rev-vdW-DF2 run on hexagonal BAs (space group P-6m2, no. 187), 2D sheet, thickness of 2 layers finished: calculated E_g = 0.74 eV; vs experimental value: bulk BAs (cubic (zinc blende), F-43m): band gap = 1.82 eV (single crystal, 300 K, UV-visible absorption)
PBE run on wurtzite ZnS, (11-20) surface plane, slab thickness = 7.6 Å finished: calculated E_g = 2.80 eV; vs experimental value: bulk ZnS (2H, P63mc): band gap = 3.91 eV (2 K, gap at Gamma)
PBE run on orthorhombic Ta₂O₅ (space group Cmmm, no. 65) finished: calculated E_g = 1.97 eV; vs experimental value: Ta2O5 (phase not stated): band gap = 3.9 eV
HSE03 run on TiSiC2 (space group R3m), (11-20) surface, 6.4 Å film finished: calculated E_g = 1.34 eV
r2SCAN+rVV10 run on InGa₂Se₂S, 2D sheet finished: calculated E_g = 2.24 eV
mBJ run on wurtzite InP finished: calculated E_g = 1.46 eV; vs experimental value: InP (P63mc): band gap = 1.42 eV (nanostructure, 300 K, photoluminescence)
PBE run on Si, (111) surface plane, 18.9 Å thick hydrogen-passivated film finished: calculated E_g = 0.86 eV; vs experimental value: bulk Si (diamond cubic, Fd-3m): band gap = 1.1 eV
HSE06@PBE run on rhombohedral InGaS₃ (space group R3c, no. 161), (11-20) surface plane, slab thickness = 9.5 Å finished: calculated E_g = 2.01 eV; vs experimental value: bulk InGaS3 (P61): band gap = 2.73 eV (imaging spectroscopic ellipsometry)